{"formula": "wurtzite InN", "sg": "P63mc", "xc": "PET-MAD-S 1.6+D3(BJ) (machine-learned potential)", "remark": "without LO-TO splitting", "highest phonon wavenumber at q = 0 (without LO–TO splitting) [cm^-1]": 578, "measured": "InN (F-43m): highest zone-centre phonon 457 cm⁻¹ (film, Raman scattering)"}
{"formula": "CoPtPdNi", "sg": "Pmmm", "xc": "PBEsol", "remark": "without LO-TO splitting", "highest phonon wavenumber at q = 0 (without LO–TO splitting) [cm^-1]": 254}